According to rVV10, LiMgCl2Br (P21/m) has a theoretical Eg (direct) of 4.624 eV.
According to DFT-PBEsol, the InNbO4 (001) surface (P2/c) (10.3 Å film) has a theoretical Eg (direct) of 2.704 eV.
At the DFT (LDA) level, the (001) surface of Sr2Pb (Pnma) (10.1 Å film) (remark: doubtful: the gap is so narrow that the bands may be crossed or inverted) shows a theoretical Eg (direct) of 0.100 eV.
At the hybrid DFT (HSE06) level, the Cs2SnCl6 (10-10) surface (P-3m1) (6.2 Å film) shows a theoretical Eg (direct) of 4.367 eV. Experimentally, bulk Cs2SnCl6 (Fm-3m) has an optical gap of 4.89 eV (powder, diffuse reflectance).
At the WC level, CaZrO3 (R3c) shows a theoretical Eg (direct) of 4.474 eV.
At the BLYP level, a thin film exposing the (11-20) face of SrGeF (about 8 Å thick (on the ordered crystal's own axes), with Pb for the outermost Ge) shows a theoretical Eg (direct) of 0.351 eV.
According to HISS, a thin film exposing the (010) face of AcLaS4 (about 8 Å thick (on the ordered crystal's own axes), with Y for the outermost Ac) has a theoretical Eg (direct) of 2.787 eV.
According to HISS+SOC, an ultrathin sheet of CdI2 (P-3m1) (2 layers) has a theoretical Eg (direct) of 3.645 eV. Measurements on CdI2 (P63mc) find a smallest direct gap of 3.8 eV (at an unstated temperature, by optical reflectivity, on a single crystal).